Relaxed structures from a DFT study of Ni on As's site in As2Te3 (C2/m)

They can include metastable forms and reference structures, such as a clean host or a free molecule. Learned potentials proposed many of the starting structures, and made any amorphous part.

A periodic cell (As39NiTe60, charge -2, atomic moments summing to 0.9 μB), relaxed in r2SCAN+rVV10:
100
Lattice="-14.6132 0 -0.0479 -6.4507 10.0542 -9.9761 -6.4507 -10.0542 -9.9761" pbc="T T T"
Te -14.807 0.003 -19.617
As -17.36 0.019 -18.55
Te -19.941 0.012 -17.063
Te -12.587 -2 -16.964
Te -12.597 2.022 -16.972
Te -23.703 0.006 -16.665
Te -16.409 -2.008 -16.639
Te -16.413 2.022 -16.64
As -18.827 -2.004 -15.57
As -18.834 2.041 -15.579
As -11.488 0.014 -15.494
As -11.411 3.893 -15.362
As -11.394 -3.855 -15.336
As -22.393 -2.038 -14.47
As -22.399 2.034 -14.469
As -15.116 -4.042 -14.401
As -15.089 4.028 -14.371
As -15.081 -0.007 -14.342
Te -10.244 -6.06 -13.359
Te -17.543 -4.025 -13.374
Te -10.192 -1.942 -13.357
Te -17.542 0.001 -13.351
Te -17.523 4.029 -13.357
Te -10.196 1.953 -13.342
Te -10.228 6.061 -13.348
Te -14.037 -6.038 -12.881
Te -21.313 -4.018 -12.925
Te -14.017 -2.016 -12.853
Te -21.297 4.007 -12.919
Te -14.024 6.032 -12.862
Te -21.606 0.004 -12.804
Te -13.996 2.003 -12.839
As -9.318 -8.053 -11.387
As -16.647 -6.031 -11.387
As -9.28 -4.027 -11.352
As -16.652 -2.036 -11.38
Ni -9.249 0.012 -11.441
As -16.642 2.02 -11.374
As -16.635 6.011 -11.376
As -9.318 8.036 -11.378
As -9.273 4.02 -11.343
Te -19.199 -2.01 -10.35
Te -11.705 0.007 -10.421
Te -19.183 2.015 -10.35
Te -11.862 -8.031 -10.307
Te -19.197 -6.048 -10.34
Te -11.853 -4.007 -10.344
Te -11.844 4.019 -10.343
Te -19.188 6.047 -10.33
Te -11.859 8.037 -10.298
Te -8.423 -1.909 -9.813
Te -8.414 1.912 -9.803
Te -15.675 -8.042 -9.683
Te -8.336 -6.007 -9.662
Te -15.686 -4.032 -9.677
Te -15.671 -0.007 -9.665
Te -15.677 4.021 -9.664
Te -8.33 6.014 -9.655
Te -15.668 8.049 -9.672
As -10.887 -1.959 -8.653
As -10.887 1.971 -8.657
As -18.228 -8.036 -8.58
As -10.893 -5.996 -8.577
As -18.303 -4.023 -8.571
As -18.231 0.013 -8.603
As -18.302 4.042 -8.559
As -10.891 6.02 -8.564
As -18.229 8.057 -8.579
Te -13.471 -6.014 -7.138
Te -6.193 -4.017 -7.065
Te -13.511 -1.997 -7.149
Te -6.227 0.009 -7.131
Te -13.499 2.016 -7.133
Te -6.177 4.035 -7.068
Te -13.459 6.034 -7.123
Te -17.251 -6.036 -6.658
Te -9.954 -4.003 -6.653
Te -17.325 -2.015 -6.678
Te -9.965 -0.001 -6.687
Te -17.32 2.007 -6.679
Te -9.935 4.009 -6.65
Te -17.249 6.038 -6.655
As -12.408 0.012 -5.655
As -12.398 -3.978 -5.646
As -5.171 -2.018 -5.623
As -5.166 2.046 -5.62
As -12.372 4.007 -5.624
As -15.948 -4.022 -4.418
As -8.669 -2.015 -4.398
As -15.99 -0.012 -4.427
As -8.669 2.006 -4.411
As -15.968 4.003 -4.426
Te -11.102 -2.012 -3.386
Te -11.108 2.003 -3.405
Te -3.785 0.002 -3.32
Te -14.884 -2.008 -2.911
Te -7.595 -0.001 -2.883
Te -14.884 1.997 -2.917
As -10.192 -0.015 -1.438
Te -12.733 0.002 -0.338

A periodic cell (As39NiTe60, charge +1), relaxed in r2SCAN+rVV10:
100
Lattice="-14.6132 0 -0.0479 -6.4507 10.0542 -9.9761 -6.4507 -10.0542 -9.9761" pbc="T T T"
Te -14.855 -0.013 -19.621
As -17.384 -0.028 -18.547
Te -12.699 -2.063 -17.166
Te -20.002 -0.024 -17.081
Te -12.652 1.915 -16.977
Te -23.751 -0.055 -16.686
Te -16.453 -2.038 -16.643
Te -16.471 1.978 -16.608
As -11.64 -4.033 -15.634
As -18.892 -2.049 -15.595
As -11.582 -0.137 -15.601
As -18.922 2.005 -15.603
As -11.472 3.733 -15.346
As -22.537 2.138 -14.645
As -15.108 -4.051 -14.381
As -22.362 -2.063 -14.423
As -15.111 -0.016 -14.375
As -15.127 4.019 -14.409
Te -10.362 1.996 -13.505
Te -17.553 -4.021 -13.364
Te -17.561 3.996 -13.355
Te -10.227 -5.97 -13.292
Te -17.558 -0.01 -13.336
Te -10.31 6.085 -13.345
Te -10.072 -1.853 -13.113
Te -21.425 4.039 -13.025
Te -14.04 -6.033 -12.851
Te -21.282 -4.04 -12.897
Te -14.021 -2.014 -12.867
Te -14.02 1.989 -12.872
Te -14.05 6.022 -12.904
Te -21.696 0.051 -12.793
Ni -9.265 -0.073 -11.461
As -9.416 4.103 -11.478
As -16.63 6.027 -11.458
As -9.377 -8.093 -11.419
As -16.673 -6.036 -11.398
As -16.61 -2.011 -11.447
As -16.632 2.023 -11.427
As -9.367 8.047 -11.397
As -9.263 -4.102 -11.313
Te -19.223 -6.058 -10.371
Te -19.177 -1.942 -10.42
Te -11.588 -0.055 -10.403
Te -19.174 2.042 -10.364
Te -19.182 6.005 -10.381
Te -11.896 -8.054 -10.312
Te -11.821 -4.02 -10.298
Te -11.913 3.994 -10.338
Te -11.898 8.02 -10.312
Te -8.488 1.83 -9.917
Te -15.698 -8.056 -9.681
Te -8.301 -1.9 -9.65
Te -15.656 -0.003 -9.669
Te -15.663 4.028 -9.693
Te -8.397 5.961 -9.713
Te -15.68 8.031 -9.709
Te -8.361 -6.103 -9.61
Te -15.77 -4.019 -9.642
As -18.387 -3.942 -8.717
As -18.218 8.011 -8.661
As -18.22 -8.107 -8.611
As -10.909 -6.078 -8.578
As -18.168 0.037 -8.611
As -10.9 1.989 -8.643
As -18.186 4.026 -8.647
As -10.927 6.011 -8.573
As -10.845 -2.033 -8.52
Te -6.567 -3.702 -7.519
Te -13.543 -6.047 -7.155
Te -13.516 -2.01 -7.167
Te -6.298 0.199 -7.231
Te -6.231 4.026 -7.153
Te -13.537 1.992 -7.135
Te -13.513 6.001 -7.135
Te -17.5 -2.011 -6.673
Te -9.958 4.009 -6.656
Te -17.305 -6.045 -6.611
Te -10.006 -4.055 -6.575
Te -9.993 0.011 -6.611
Te -17.301 2.027 -6.646
Te -17.326 6.05 -6.625
As -5.447 -1.945 -5.858
As -12.489 -4.029 -5.625
As -12.455 -0.005 -5.627
As -5.157 2.057 -5.623
As -12.41 3.977 -5.636
As -16.028 -3.961 -4.465
As -8.706 -2.013 -4.44
As -16.014 0.001 -4.439
As -8.682 2.017 -4.396
As -15.951 4.01 -4.418
Te -11.138 -2.026 -3.379
Te -11.131 2.008 -3.385
Te -3.837 -0.009 -3.34
Te -14.92 -1.998 -2.926
Te -7.616 -0.009 -2.896
Te -14.911 1.978 -2.927
As -10.194 -0.016 -1.47
Te -12.745 -0.018 -0.372

A periodic cell (As39NiTe60, charge -3), relaxed in r2SCAN+rVV10:
100
Lattice="-14.6132 0 -0.0479 -6.4507 10.0542 -9.9761 -6.4507 -10.0542 -9.9761" pbc="T T T"
Te -14.784 0.008 -19.647
As -17.324 0.024 -18.565
Te -19.915 0.012 -17.073
Te -12.592 -2.048 -17.032
Te -12.581 2.044 -17.038
Te -16.396 -2.015 -16.63
Te -23.683 -0.053 -16.609
Te -16.378 2.004 -16.613
As -11.507 -4.109 -15.603
As -18.818 -2.015 -15.555
As -18.82 2.035 -15.586
As -11.434 -0.104 -15.393
As -11.418 3.868 -15.397
As -15.162 -4.081 -14.457
As -15.125 -0.011 -14.408
As -22.371 2.042 -14.401
As -15.051 4.023 -14.409
As -22.53 -1.926 -13.996
Te -10.682 -2.102 -13.466
Te -10.239 2.038 -13.45
Te -10.184 -6.021 -13.362
Te -17.575 -4.056 -13.38
Te -17.577 -0.003 -13.376
Te -17.49 4.03 -13.379
Te -10.196 6.043 -13.349
Te -13.991 -6.012 -12.902
Te -21.215 -4.086 -12.851
Te -14.097 -2.031 -12.881
Te -13.974 1.975 -12.899
Te -21.267 4.042 -12.931
Te -13.967 6.022 -12.877
Te -21.516 0.145 -12.626
Ni -8.951 -1.27 -11.911
As -16.643 -2.053 -11.451
As -9.296 -8.014 -11.407
As -16.616 -6.057 -11.358
As -16.595 2.01 -11.412
As -16.597 6.05 -11.431
As -9.307 8.058 -11.397
As -9.121 -3.818 -11.304
As -9.186 4.02 -11.326
Te -11.173 -0.1 -10.642
Te -19.192 -2.014 -10.353
Te -19.115 2.014 -10.367
Te -19.13 6.029 -10.358
Te -11.826 -8.01 -10.326
Te -19.153 -6.073 -10.334
Te -11.738 -3.979 -10.3
Te -11.768 3.969 -10.342
Te -11.838 8.035 -10.315
Te -15.632 -8.04 -9.655
Te -8.296 -6.11 -9.659
Te -15.663 -4.022 -9.691
Te -15.621 -0.03 -9.714
Te -15.616 4.014 -9.695
Te -8.323 6.069 -9.681
Te -15.635 8.049 -9.663
Te -8.148 -2.027 -9.593
Te -8.177 2.151 -9.599
As -10.699 1.875 -8.782
As -10.809 -5.978 -8.607
As -18.276 -4.032 -8.584
As -10.738 -1.953 -8.646
As -18.178 -0.014 -8.627
As -18.151 4.04 -8.594
As -10.875 5.989 -8.563
As -18.191 8.031 -8.564
As -18.238 -8.07 -8.504
Te -13.407 -1.98 -7.201
Te -13.461 1.978 -7.18
Te -6.17 3.977 -7.168
Te -13.447 -5.999 -7.134
Te -6.156 -4.031 -7.073
Te -6.161 0.026 -7.121
Te -13.452 6.015 -7.125
Te -17.233 -6.035 -6.683
Te -17.272 -2.021 -6.701
Te -17.232 2.003 -6.69
Te -17.227 6.019 -6.697
Te -9.875 -4.025 -6.63
Te -9.862 0.008 -6.646
Te -9.942 3.995 -6.621
As -12.346 -3.977 -5.658
As -12.35 0.024 -5.688
As -5.122 -2.03 -5.628
As -5.051 2.039 -5.585
As -12.391 3.968 -5.628
As -15.947 0.009 -4.452
As -15.931 -3.993 -4.444
As -8.606 -2.002 -4.411
As -8.617 2.004 -4.4
As -15.895 4.023 -4.409
Te -11.044 -2.01 -3.386
Te -3.771 0.005 -3.396
Te -11.067 1.993 -3.395
Te -14.844 -1.992 -2.932
Te -7.522 0.005 -2.879
Te -14.838 1.994 -2.928
As -10.156 0.017 -1.396
Te -12.695 -0.004 -0.335

A periodic cell (As39NiTe60, charge -2, atomic moments summing to 1.1 μB), relaxed in r2SCAN+rVV10:
100
Lattice="-14.6132 0 -0.0479 -6.4507 10.0542 -9.9761 -6.4507 -10.0542 -9.9761" pbc="T T T"
Te -14.805 0.002 -19.611
As -17.347 0.001 -18.543
Te -19.955 0.001 -17.077
Te -12.614 -2.01 -16.998
Te -12.617 2.02 -17.006
Te -16.427 -2.015 -16.618
Te -23.701 0.006 -16.644
Te -16.425 2.021 -16.617
As -18.869 -2.027 -15.597
As -18.869 2.027 -15.6
As -11.517 -4.005 -15.491
As -11.491 0.008 -15.482
As -11.528 4.019 -15.508
As -22.395 -2.023 -14.476
As -22.39 2.034 -14.471
As -15.104 -4.024 -14.378
As -15.101 4.035 -14.371
As -15.105 0.005 -14.341
Te -10.243 -6.045 -13.334
Te -17.541 -4.018 -13.348
Te -10.174 -1.933 -13.316
Te -17.563 0.001 -13.34
Te -10.164 1.935 -13.304
Te -17.54 4.024 -13.343
Te -10.237 6.046 -13.335
Te -14.024 -6.029 -12.873
Te -21.32 -4.014 -12.927
Te -21.312 4.023 -12.923
Te -14.021 6.034 -12.862
Te -14.02 -2.001 -12.849
Te -21.509 0.001 -12.839
Te -14.023 2.009 -12.848
Ni -9.296 0.005 -11.523
As -9.319 -8.035 -11.376
As -16.628 -6.029 -11.408
As -9.294 -3.994 -11.379
As -16.631 -2.007 -11.415
As -16.636 2.021 -11.41
As -9.288 4.001 -11.374
As -16.632 6.036 -11.397
As -9.318 8.039 -11.377
Te -11.741 0.002 -10.385
Te -11.855 -8.033 -10.299
Te -19.169 -6.028 -10.325
Te -11.85 -4.006 -10.337
Te -19.183 -2.009 -10.334
Te -19.186 2.016 -10.332
Te -11.845 4.008 -10.336
Te -19.172 6.035 -10.321
Te -11.853 8.035 -10.296
Te -8.419 -1.889 -9.801
Te -8.418 1.893 -9.797
Te -15.657 -8.04 -9.678
Te -8.335 -6.004 -9.655
Te -15.663 -4.013 -9.685
Te -15.661 0.004 -9.667
Te -15.67 4.019 -9.675
Te -8.333 6.01 -9.651
Te -15.659 8.045 -9.671
As -10.886 -1.962 -8.65
As -18.205 -8.04 -8.58
As -10.873 -6.002 -8.571
As -18.219 -4 -8.609
As -18.19 -0.001 -8.591
As -10.884 1.961 -8.645
As -18.232 4.005 -8.598
As -10.872 6.003 -8.571
As -18.208 8.046 -8.575
Te -13.487 -6.017 -7.135
Te -6.197 -4.022 -7.081
Te -13.524 -2.007 -7.132
Te -6.228 0 -7.105
Te -13.526 2.009 -7.133
Te -6.202 4.03 -7.07
Te -13.487 6.018 -7.133
Te -17.3 -1.999 -6.658
Te -9.974 -0.001 -6.66
Te -17.306 2.008 -6.658
Te -17.266 -6.022 -6.631
Te -9.956 -4.009 -6.636
Te -9.958 4.012 -6.633
Te -17.262 6.03 -6.628
As -12.429 0 -5.659
As -12.411 -3.996 -5.645
As -5.139 -2.008 -5.597
As -5.145 2.011 -5.596
As -12.414 3.993 -5.643
As -15.955 -4.009 -4.42
As -8.657 -2.012 -4.387
As -15.951 0.007 -4.404
As -8.662 2.013 -4.396
As -15.961 4.016 -4.421
Te -11.1 -2.01 -3.371
Te -11.101 2.009 -3.371
Te -3.775 0 -3.325
Te -14.868 -2.001 -2.904
Te -7.582 0.002 -2.879
Te -14.866 2.013 -2.901
As -10.179 0.002 -1.431
Te -12.724 0.003 -0.324

A periodic cell (As19NiTe30, charge -1, atomic moments summing to 1.6 μB), relaxed in r2SCAN+rVV10:
50
Lattice="-0.8559 0 9.9521 7.3066 -10.0542 0.0239 7.3066 10.0542 0.0239" pbc="T T T"
Te 5.325 -1.896 0.204
Te 5.306 1.936 0.21
Te 5.363 -6.031 0.373
Te 5.326 6.048 0.392
Te 12.633 0.006 0.488
As 10.088 -3.977 1.442
As 2.86 -1.981 1.364
As 10.101 0.013 1.431
As 2.846 1.995 1.374
As 10.136 3.996 1.428
Te 7.274 0.032 2.556
Te 7.358 -4.062 2.686
Te 7.385 4.09 2.692
Te 7.462 -8.037 2.845
Te 7.483 8.036 2.839
Te 3.702 -4.055 3.389
Te 10.739 -1.974 3.447
Te 3.675 0.013 3.365
Te 10.775 1.993 3.434
Te 3.671 4.083 3.375
As 8.21 -1.98 4.114
As 8.251 2.019 4.12
As 8.533 -6.087 4.322
As 1.206 0 4.257
As 8.556 6.088 4.318
As 5.108 -2.063 5.591
As 5.09 2.105 5.591
As 5.354 -6.056 5.816
As 5.35 6.082 5.829
As 12.767 -0.004 5.924
Te 10.157 -3.941 6.601
Te 2.691 -1.96 6.62
Te 10.258 0.006 6.586
Te 2.667 1.994 6.609
Te 10.168 3.972 6.608
Te 6.271 -3.952 7.182
Te 5.814 0.031 7.182
Te 6.251 3.977 7.196
Te 6.355 -8.02 7.416
Te 6.355 8.027 7.436
Ni 3.526 0.014 8.43
As 3.583 -4.041 8.555
As 10.864 -1.986 8.617
As 10.879 1.991 8.597
As 3.547 4.079 8.563
Te 8.331 -6.011 9.62
Te 8.329 -1.981 9.567
Te 1.17 0.005 9.588
Te 8.345 2.012 9.568
Te 8.362 6.029 9.615

A periodic cell (As39NiTe60, charge -1, atomic moments summing to 1.6 μB), relaxed in r2SCAN+rVV10:
100
Lattice="-14.6132 0 -0.0479 -6.4507 10.0542 -9.9761 -6.4507 -10.0542 -9.9761" pbc="T T T"
Te -14.876 0.005 -19.662
As -17.405 0.018 -18.596
Te -12.705 -1.994 -17.075
Te -20.022 0.014 -17.118
Te -12.708 2.018 -17.076
Te -16.494 -2.006 -16.656
Te -23.8 0.005 -16.678
Te -16.49 2.008 -16.652
As -11.611 -3.997 -15.561
As -18.928 -2.001 -15.631
As -11.601 0.011 -15.56
As -18.925 2.032 -15.628
As -11.619 4.027 -15.568
As -22.462 -2.022 -14.488
As -22.462 2.013 -14.489
As -15.182 -4.042 -14.413
As -15.17 -0.007 -14.368
As -15.177 4.02 -14.41
Te -10.318 -6.026 -13.367
Te -17.605 -4.008 -13.357
Te -17.602 4.014 -13.358
Te -10.308 6.036 -13.361
Te -10.225 -1.902 -13.316
Te -17.619 0.005 -13.346
Te -10.231 1.924 -13.313
Te -21.384 4.008 -12.95
Te -14.092 -6.035 -12.893
Te -21.388 -4.018 -12.942
Te -14.095 -2.013 -12.872
Te -21.56 0.002 -12.865
Te -14.091 1.997 -12.871
Te -14.089 6.019 -12.894
Ni -9.365 0.001 -11.529
As -9.391 -8.035 -11.423
As -16.695 -6.035 -11.431
As -9.354 -3.979 -11.415
As -16.69 -2.016 -11.428
As -16.688 1.997 -11.425
As -9.355 3.973 -11.406
As -16.693 6.014 -11.429
As -9.392 8.013 -11.419
Te -19.237 -6.028 -10.369
Te -19.244 -2 -10.364
Te -11.813 0.007 -10.383
Te -19.239 2.022 -10.357
Te -19.234 6.029 -10.362
Te -11.922 -8.021 -10.334
Te -11.907 -3.984 -10.343
Te -11.902 3.994 -10.346
Te -11.92 8.026 -10.332
Te -8.467 -1.898 -9.811
Te -8.47 1.896 -9.816
Te -15.734 -8.04 -9.7
Te -8.405 -6.013 -9.698
Te -15.734 -4.014 -9.693
Te -15.717 -0.001 -9.678
Te -15.727 4.017 -9.696
Te -8.399 6.026 -9.687
Te -15.73 8.044 -9.697
As -10.94 -1.949 -8.655
As -10.943 1.975 -8.656
As -18.282 -8.025 -8.626
As -10.93 -5.991 -8.604
As -18.283 -3.991 -8.632
As -18.253 0.015 -8.629
As -18.278 4.017 -8.626
As -10.929 6.024 -8.595
As -18.28 8.054 -8.623
Te -13.548 -6.011 -7.153
Te -13.544 6.034 -7.156
Te -6.277 -4.013 -7.134
Te -13.558 -1.998 -7.146
Te -6.273 0.022 -7.128
Te -13.554 2.024 -7.143
Te -6.259 4.044 -7.12
Te -17.351 -6.036 -6.675
Te -17.367 -2.008 -6.705
Te -10.008 0.003 -6.665
Te -17.353 2.013 -6.701
Te -17.345 6.046 -6.665
Te -10.008 -4.021 -6.648
Te -9.999 4.029 -6.65
As -12.455 0.013 -5.659
As -12.453 -3.994 -5.648
As -5.198 -1.997 -5.632
As -5.18 2.033 -5.618
As -12.443 4.022 -5.647
As -16.028 -4.032 -4.446
As -8.729 -2.02 -4.425
As -16.029 -0.011 -4.437
As -8.722 1.999 -4.427
As -16.039 4.019 -4.448
Te -11.16 -2.013 -3.395
Te -3.859 0.003 -3.374
Te -11.154 2.017 -3.397
Te -14.945 -2.019 -2.936
Te -7.641 -0.01 -2.905
Te -14.951 2.004 -2.938
As -10.238 -0.013 -1.455
Te -12.788 0.002 -0.382

A periodic cell (As19NiTe30, charge +1), relaxed in r2SCAN+rVV10 with forces of up to 0.12 eV/Å left:
50
Lattice="-0.8559 0 9.9521 7.3066 -10.0542 0.0239 7.3066 10.0542 0.0239" pbc="T T T"
Te 5.334 -1.829 0.229
Te 5.337 1.829 0.23
Te 5.423 -5.997 0.371
Te 12.757 -0.003 0.4
Te 5.428 5.991 0.365
As 10.202 -3.999 1.402
As 2.859 -1.992 1.408
As 2.862 1.99 1.408
As 10.195 3.996 1.4
As 10.266 -0.002 1.485
Te 7.456 -8.013 2.744
Te 7.469 -4.007 2.736
Te 7.463 4 2.734
Te 7.453 8.008 2.744
Te 7.502 -0.006 2.773
Te 3.701 -3.997 3.407
Te 3.604 -0.006 3.392
Te 3.705 3.987 3.412
Te 10.987 -2.042 3.474
Te 10.981 2.039 3.474
As 8.483 -2.035 4.24
As 1.117 -0.004 4.186
As 8.476 2.026 4.236
As 8.522 -6.079 4.261
As 8.519 6.07 4.257
As 5.163 -2.104 5.607
As 5.166 2.093 5.608
As 5.283 -6.036 5.771
As 12.591 0.001 5.777
As 5.281 6.035 5.766
Te 10.112 -4.034 6.654
Te 2.777 -1.875 6.717
Te 10.158 -0.001 6.687
Te 2.779 1.864 6.715
Te 10.114 4.032 6.656
Te 6.3 -8.035 7.246
Te 6.272 -3.966 7.2
Te 6.271 3.963 7.195
Te 6.299 8.033 7.243
Te 5.827 -0.005 7.261
Ni 3.573 -0.002 8.437
As 3.6 -4.049 8.575
As 10.948 -2.002 8.595
As 10.95 2.001 8.597
As 3.601 4.044 8.573
Te 1.247 -0.004 9.545
Te 8.374 -6.011 9.635
Te 8.37 6.005 9.629
Te 8.433 -1.982 9.67
Te 8.433 1.97 9.666

A periodic cell (As19NiTe30, charge +1), relaxed in r2SCAN+rVV10:
50
Lattice="-0.8559 0 9.9521 7.3066 -10.0542 0.0239 7.3066 10.0542 0.0239" pbc="T T T"
Te 5.253 -1.817 0.088
Te 5.235 -6.013 0.388
Te 5.499 1.965 0.379
Te 5.417 6.119 0.424
Te 12.69 -0.011 0.477
As 9.942 3.857 1.322
As 10.185 -3.935 1.413
As 2.874 -1.901 1.402
As 2.917 2.126 1.436
As 10.162 -0.038 1.466
Te 7.063 3.724 2.392
Te 7.368 -4.041 2.63
Te 7.299 -0.189 2.563
Te 7.462 -8.002 2.66
Te 7.525 8.09 2.982
Te 3.844 -4.018 3.447
Te 3.694 0.054 3.396
Te 10.812 -2.021 3.523
Te 10.634 1.992 3.478
Te 3.586 4.061 3.474
As 8.072 1.892 4.032
As 8.376 -6.041 4.225
As 8.274 -2.061 4.181
As 1.196 0.144 4.236
As 8.754 6.312 4.543
As 4.938 -2.197 5.352
As 5.171 -6.096 5.726
As 5.143 2.079 5.656
As 12.725 0.019 5.844
As 5.375 6.057 5.776
Te 2.487 -2.04 6.445
Te 10.226 0.006 6.615
Te 10.193 -4.027 6.665
Te 9.998 3.92 6.663
Te 2.783 1.888 6.848
Te 6.107 -4.001 7.027
Te 5.708 -0.034 7.186
Te 6.298 4.007 7.199
Te 6.277 -8.005 7.329
Te 6.342 8.05 7.345
As 3.433 -4.159 8.527
Ni 3.573 0.068 8.477
As 10.908 -1.955 8.569
As 10.946 1.953 8.615
As 3.656 4.167 8.61
Te 8.424 -5.971 9.634
Te 8.387 -2.011 9.572
Te 1.325 0.053 9.6
Te 8.372 1.889 9.568
Te 8.262 6.036 9.655

A periodic cell (As39NiTe60, charge +1), relaxed in r2SCAN+rVV10:
100
Lattice="-14.6132 0 -0.0479 -6.4507 10.0542 -9.9761 -6.4507 -10.0542 -9.9761" pbc="T T T"
Te -14.861 0.003 -19.626
As -17.395 0.03 -18.548
Te -12.697 2.056 -17.176
Te -20.002 0.025 -17.08
Te -12.648 -1.921 -16.975
Te -23.756 0.052 -16.699
Te -16.465 2.027 -16.652
Te -16.477 -1.985 -16.609
As -18.918 -1.992 -15.6
As -11.581 0.136 -15.612
As -18.893 2.054 -15.596
As -11.642 4.024 -15.637
As -11.471 -3.733 -15.34
As -22.548 -2.189 -14.668
As -15.133 -4.042 -14.398
As -15.109 -0.001 -14.359
As -22.348 2.04 -14.394
As -15.131 4.034 -14.374
Te -10.357 -2.011 -13.508
Te -17.566 4.01 -13.362
Te -10.324 -6.095 -13.335
Te -17.555 -4.003 -13.345
Te -17.553 0.003 -13.331
Te -10.231 5.963 -13.29
Te -10.075 1.841 -13.111
Te -21.431 -4.074 -13.042
Te -14.056 -6.045 -12.899
Te -14.029 -2.006 -12.863
Te -14.034 2 -12.859
Te -21.283 4.034 -12.873
Te -14.055 6.015 -12.854
Te -21.694 -0.066 -12.784
As -16.629 -6.052 -11.456
As -9.411 -4.129 -11.48
As -9.373 -8.075 -11.398
As -16.636 -2.046 -11.421
Ni -9.249 0.081 -11.441
As -16.612 1.99 -11.439
As -16.68 6.014 -11.393
As -9.386 8.056 -11.418
As -9.274 4.089 -11.305
Te -19.188 -6.016 -10.381
Te -19.177 -2.059 -10.363
Te -11.57 0.053 -10.391
Te -19.193 1.929 -10.416
Te -19.232 6.056 -10.358
Te -11.907 -8.032 -10.305
Te -11.908 -3.995 -10.326
Te -11.825 4.01 -10.288
Te -11.902 8.031 -10.303
Te -8.472 -1.832 -9.916
Te -15.683 -8.044 -9.714
Te -8.403 -5.978 -9.72
Te -15.665 -4.039 -9.692
Te -15.664 -0.001 -9.667
Te -8.321 1.896 -9.656
Te -15.7 8.039 -9.69
Te -15.783 4.018 -9.647
Te -8.369 6.098 -9.617
As -18.229 -8.013 -8.672
As -18.409 3.93 -8.73
As -10.936 -6.013 -8.579
As -18.188 -4.033 -8.641
As -10.895 -1.981 -8.634
As -18.182 -0.049 -8.613
As -10.915 6.081 -8.563
As -18.226 8.11 -8.606
As -10.86 2.047 -8.512
Te -6.57 3.715 -7.5
Te -6.244 -4.025 -7.154
Te -6.302 -0.204 -7.227
Te -13.518 2.015 -7.15
Te -13.517 -6.004 -7.13
Te -13.534 -1.991 -7.138
Te -13.544 6.052 -7.133
Te -9.965 -4.021 -6.653
Te -17.324 -2.042 -6.651
Te -17.522 1.998 -6.679
Te -17.34 -6.06 -6.643
Te -9.999 -0.012 -6.609
Te -10.013 4.048 -6.563
Te -17.308 6.031 -6.61
As -5.457 1.947 -5.856
As -12.41 -3.976 -5.637
As -5.171 -2.054 -5.622
As -12.456 0.001 -5.628
As -12.487 4.03 -5.615
As -16.05 3.921 -4.459
As -15.955 -4.044 -4.405
As -8.698 -2.039 -4.394
As -16.028 -0.032 -4.44
As -8.709 1.993 -4.433
Te -11.136 -2.02 -3.379
Te -11.13 2.017 -3.371
Te -3.846 -0.001 -3.346
Te -14.924 -2.002 -2.928
Te -7.622 -0.01 -2.899
Te -14.933 1.965 -2.925
As -10.19 -0.009 -1.467
Te -12.75 0 -0.37

A periodic cell (As19NiTe30, charge +1), relaxed in r2SCAN+rVV10 with forces of up to 0.10 eV/Å left:
50
Lattice="-0.8559 0 9.9521 7.3066 -10.0542 0.0239 7.3066 10.0542 0.0239" pbc="T T T"
Te 5.174 -1.57 0.152
Te 12.836 0.012 0.228
Te 5.298 1.905 0.243
Te 5.463 -5.852 0.285
Te 5.414 5.999 0.325
As 9.734 0.065 1.126
As 2.589 -1.878 1.268
As 10.284 4.318 1.374
As 10.225 -4.055 1.497
As 2.72 2.017 1.463
Te 7.36 8.052 2.749
Te 7.459 -7.914 2.767
Te 7.593 -3.986 2.9
Te 7.805 0.088 2.887
Te 7.559 4.055 2.894
Te 3.627 -3.754 3.173
Te 3.675 3.896 3.322
Te 3.483 0.03 3.365
Te 11.235 2.172 3.421
Te 11.233 -2.04 3.492
As 0.994 0.058 4.208
As 8.509 6.151 4.271
As 8.571 -6.021 4.392
As 8.771 -2.091 4.385
As 8.823 2.279 4.484
As 4.992 -6.235 5.37
As 4.95 5.996 5.525
As 12.44 -0.116 5.564
As 5.789 -2.052 5.853
As 4.871 1.58 6.263
Te 9.945 4.108 6.535
Te 9.864 -4.039 6.597
Te 3.312 -1.603 6.634
Te 10.028 0.032 6.593
Te 6.063 -8.013 7.019
Te 6.124 7.896 7.024
Te 6.013 3.828 7.124
Te 2.284 1.759 7.208
Te 6.304 -4.162 7.304
Te 6.663 -0.074 7.497
Ni 4.133 0.267 8.234
As 10.839 1.997 8.38
As 10.98 -2.095 8.545
As 3.791 -3.781 8.573
As 3.466 3.979 8.63
Te 8.159 2.114 9.527
Te 8.367 6.09 9.543
Te 8.271 -2.091 9.635
Te 0.146 0.151 9.711
Te 8.263 -5.933 9.769

A periodic cell (As19NiTe30, charge -2, atomic moments summing to 0.8 μB), relaxed in r2SCAN+rVV10:
50
Lattice="-0.8559 0 9.9521 7.3066 -10.0542 0.0239 7.3066 10.0542 0.0239" pbc="T T T"
Te 5.6 -2.068 0.202
Te 5.416 -6.177 0.438
Te 5.651 2.224 0.42
Te 5.346 6.177 0.413
Te 12.649 0.002 0.458
As 3.092 -2.027 1.241
As 10.059 0.005 1.388
As 3.209 1.878 1.364
As 9.948 -3.995 1.528
As 10.16 4.014 1.506
Te 7.348 0.059 2.564
Te 7.435 4.121 2.645
Te 7.425 -4.045 2.752
Te 7.652 8.06 2.803
Te 7.671 -8.141 2.92
Te 3.841 -4.055 3.357
Te 10.727 -1.929 3.44
Te 3.956 -0.053 3.389
Te 3.798 4.099 3.43
Te 10.786 2.005 3.455
As 8.266 2.052 4.138
As 8.229 -1.955 4.164
As 1.473 -0.108 4.321
As 8.676 6.087 4.27
As 8.756 -6.346 4.559
As 5.057 2.126 5.63
As 5.042 6.062 5.612
As 5.214 -6.03 5.709
As 12.602 -0.004 5.801
As 4.921 -1.925 6.049
Te 2.557 2.049 6.521
Te 2.275 -2.185 6.593
Te 10.089 0.017 6.589
Te 9.973 -3.958 6.709
Te 10.085 3.992 6.669
Te 6.192 4.136 7.037
Te 6.286 -8.058 7.248
Te 6.249 -4.071 7.186
Te 6.043 0.274 7.311
Te 6.183 8.044 7.255
Ni 3.927 -0.906 7.998
As 10.848 -1.981 8.597
As 10.842 1.928 8.567
As 3.737 -4.266 8.698
As 3.666 4.193 8.767
Te 1.868 -0.017 9.322
Te 8.289 -1.962 9.6
Te 8.329 2.054 9.574
Te 8.424 -6.064 9.745
Te 8.466 6.017 9.658
